First-principles data

formula & symmetry & system & method & result & lab value \\
\hline
Al1 Ga1 Sr4 Te8 & Pm & - & r²SCAN & N(E) within ~0.4 eV of E$_F$ 0.074 states/eV per atom; excess enthalpy over a mechanical mixture of P21/m Sr$_2$GaTe$_4$ and P21/m Sr$_2$AlTe$_4$ 0.085 meV per atom & - \\
Ca2 Ga3 Pd4 Sn1 & P$\bar{4}$m2 & - & HSE12s & N(E) within ~0.4 eV of E$_F$ 0.389 states/eV per atom & - \\
V4W3Cr & P4/mmm & neutral Cr-on-V antisite (8-fold site), 32-atom cell & LDA & N(E) within ~0.4 eV of E$_F$ 0.863 states/eV per atom & - \\
In1 La2 Pd4 Si3 & P$\bar{4}$m2 & Au$_{\mathrm{Pd}}$ (site 3 of 3), on 1 of 16 sublattice sites & OFR2 & N(E) within ~0.4 eV of E$_F$ 0.557 states/eV per atom & - \\
Ag3 Bi3 Ga1 S8 & R$\bar{3}$m & - & r²SCAN & N(E) within ~0.4 eV of E$_F$ 0.272 states/eV per atom & - \\
Cu1 Hf1 In1 Ni1 & P$\bar{3}$m1 & - & TM & N(E) within ~0.4 eV of E$_F$ 0.524 states/eV per atom & - \\
Pt2 Si1 & P31m & Fe$_{\mathrm{Si}}$ (9-fold site), on 1 of 9 sublattice sites & LDA & N(E) within ~0.4 eV of E$_F$ 0.342 states/eV per atom; spin polarization near the Fermi level -6.05 %; M$_{tot}$ per cell 4.253 Bohr magnetons; largest on-site spin moment 3.039 Bohr magnetons & - \\
RhGe4 & P3121 & In substituting for Ge (site 1 of 3), 1 in 24 & HSE12s & N(E) within ~0.4 eV of E$_F$ 0.218 states/eV per atom & - \\
SrLaY2Co & P2/m & - & HISS & N(E) within ~0.4 eV of E$_F$ 0.852 states/eV per atom & - \\
Au2 Cu1 Pd5 & I4/mmm & - & r2SCAN+SOC & N(E) within ~0.4 eV of E$_F$ 0.969 states/eV per atom & - \\
B20 MnSi & P213 & - & N12 & N(E) within ~0.4 eV of E$_F$ 0.787 states/eV per atom; spin polarization near the Fermi level -23.19 %; largest on-site spin moment 0.926 Bohr magnetons & ordered moment 0.4 μB (cubic B20, for Mn, 0 K) \\
Hf3 In1 Zr3 & P6$_3$/m & Ti$_{\mathrm{Zr}}$, on 1 of 12 sublattice sites & HSE06 & N(E) within ~0.4 eV of E$_F$ 0.697 states/eV per atom & - \\
Co2NiAgAl4 & C2/m & Fe substituting for Co, 1 in 8 & r²SCAN & N(E) within ~0.4 eV of E$_F$ 0.315 states/eV per atom; spin polarization near the Fermi level 0.84 %; M$_{tot}$ per cell 7.231 Bohr magnetons; largest on-site spin moment 1.289 Bohr magnetons & - \\
SiSn & Fmmm & - & optB86b-vdW & N(E) within ~0.4 eV of E$_F$ 0.146 states/eV per atom & - \\
La1 P2 Pt2 Sr1 & P6$_3$/mmc & La$_{\mathrm{Pt}}^{0}$, supercell of 48 atoms & SOGGA & N(E) within ~0.4 eV of E$_F$ 0.383 states/eV per atom & - \\
In1 Pd4 Sc2 Y1 & R$\bar{3}$m & Sc$_{\mathrm{Y}}^{0}$, supercell of 32 atoms & LDA & N(E) within ~0.4 eV of E$_F$ 0.618 states/eV per atom & - \\
Cu2 O3 & Cmmm & Cu$_{\mathrm{i}}^{0}$, supercell of 30 atoms & GAM & N(E) within ~0.4 eV of E$_F$ 0.638 states/eV per atom; spin polarization near the Fermi level -5.78 %; M$_{tot}$ per cell 5.356 Bohr magnetons; largest on-site spin moment 0.383 Bohr magnetons & - \\
Ag1 Au2 Cu1 In2 & P$\bar{4}$m2 & Cu$_{\mathrm{i}}^{0}$, supercell of 24 atoms & r²SCAN & N(E) within ~0.4 eV of E$_F$ 0.338 states/eV per atom & - \\
Os1 Ru1 Ta6 & P4/mmm & - & LAK & N(E) within ~0.4 eV of E$_F$ 0.458 states/eV per atom; excess enthalpy over a mechanical mixture of P4/mmm Ta$_3$Ru and P4/mmm Ta$_3$Os -3.464 meV per atom & - \\
Y3NiAl3Ge2 & P31m & - & AM05 & N(E) within ~0.4 eV of E$_F$ 0.452 states/eV per atom & - \\
Cu2 Ge1 S2 Te2 Zn1 & Fmm2 & Al$_{\mathrm{Ge}}$, on 1 of 4 sublattice sites & HSE06 & N(E) within ~0.4 eV of E$_F$ 0.125 states/eV per atom & - \\
Ir1 La1 Sr1 & P3m1 & La$_{\mathrm{i}}^{0}$, supercell of 27 atoms & vdW-DF-cx & N(E) within ~0.4 eV of E$_F$ 0.627 states/eV per atom & - \\
Ag14 Au1 Zn1 & Amm2 & H$_{\mathrm{i}}^{0}$, supercell of 32 atoms & LDA & N(E) within ~0.4 eV of E$_F$ 0.251 states/eV per atom & - \\
Ge1 Mn2 Ni3 & R$\bar{3}$m & Ni$_{\mathrm{Ge}}^{0}$, supercell of 24 atoms & HSEsol & N(E) within ~0.4 eV of E$_F$ 0.381 states/eV per atom; spin polarization near the Fermi level -31.88 %; M$_{tot}$ per cell 40.95 Bohr magnetons; largest on-site spin moment 4.290 Bohr magnetons & - \\